Calculated properties

crystal & space group & system & method & remark & atomic volume [Å³ per atom] & experiment \\
\hline
C54 TiGe2 & Fddd & +1% biaxial strain in the (001) plane & HSE03 & - & 16 & unstrained TiGe2 (Fddd): volume = 15.97 Å³/atom (diffraction) \\
TiYF$_6$ & Fm$\bar{3}$m & - & r²SCAN+rVV10 & - & 18 & - \\
Ca3SeC3 & P-6m2 & - & SevenNet-l3i5 (machine-learned potential) & - & 19 & - \\
TaBiBa$_4$O$_8$ & Cmmm & - & DFT (r2SCAN) & - & 18 & - \\
Mo2Ag2Cu & I4mm & +0.8% uniaxial strain along [001] & vdW-DF-cx & - & 15 & - \\
RuMoNb$_2$ & Fm$\bar{3}$m & - & hybrid DFT (HSE06) & - & 16 & - \\
CdPb$_6$S$_7$ & I4/mmm & - & LC-ωPBE & - & 26 & - \\
SnPtMg & F$\bar{4}$3m & - & MS1 & - & 21 & - \\
KFrCl$_2$ & R$\bar{3}$m & - & PET-MAD-S 1.6 (machine-learned potential) & - & 38 & - \\
PbMg4SeTe4 & I4/mmm & at 6 GPa & PET-MAD-S 1.6 (machine-learned potential) & - & 24 & - \\
Ge3Sn4 & R3m & - & GFN1-xTB (tight binding) & - & 29 & - \\
ScLuAs$_2$O$_8$ & I$\bar{4}$ & - & hybrid DFT (HSE06) & - & 11 & - \\
wurtzite ZnS & - & -4.5% uniaxial strain along [1-100] & PET-OMAD-S+D3(BJ) (machine-learned potential) & - & 18 & unstrained ZnS (P63mc): volume = 19.81 Å³/atom (diffraction) \\
MoNbS$_3$Se & P3m1 & -1.5% uniaxial strain along [11-20] & SCAN+rVV10 & - & 19 & - \\
Li$_2$GeSe$_3$ & Imm2 & - & LAK & - & 24 & - \\
ordered In$_{0.4}$Al$_{0.6}$P$_{0.4}$Sb$_{0.6}$ & R3m & at 1 GPa & mBEEF & - & 27 & - \\
CrC2 & P6/mmm & - & OFR2 & not the ground state & 8 & - \\
Li3ReO4 & I-42m & at 10 GPa & hybrid DFT (HSE06) & - & 9 & - \\
PbNi$_2$O$_4$ & Fd$\bar{3}$m & - & hybrid DFT (HSE06) & - & 12 & - \\
IrPdCuGa & F-43m & +1% biaxial strain in the (001) plane & hybrid DFT (HSE06) & - & 14 & - \\
Ru$_2$CaC$_2$ & Fddd & - & DFT-PBEsol & - & 13 & - \\
ZnSiSe$_3$ & R$\bar{3}$ & - & rev-vdW-DF2 & - & 22 & - \\
SnPbTe$_2$ & R3m & +2.4% uniaxial strain along [1-100] & DFT-PBEsol & - & 33 & - \\
ordered Hf$_{0.25}$Ti$_{0.75}$C & Cmmm & - & DFT (r2SCAN) & - & 11 & - \\
Sc$_2$O$_2$S & P$\bar{3}$m1 & - & PET-OMAD-S (machine-learned potential) & - & 13 & Sc2O2S (P63/mmc): volume = 13.43 Å³/atom (diffraction) \\
Ga$_2$PtRh$_3$ & P2/m & - & optB88-vdW & - & 15 & - \\
Ti$_2$WHfC$_4$ & R3m & - & HSE03 & - & 11 & - \\
WMgCl$_6$ & R$\bar{3}$ & - & DFT (r2SCAN) & - & 23 & - \\
Ti3AuN & Pm-3m & +2% biaxial strain in the (001) plane & HISS & - & 14 & - \\
AuRuHfMg & F$\bar{4}$3m & - & PET-MAD-S 1.6 (machine-learned potential) & - & 17 & - \\
Ru2PdAl3 & Cmmm & - & DFT-PBEsol & - & 13 & - \\
Cr7Ir & I4/mmm & - & DFT (r2SCAN) & doubtful & 13 & - \\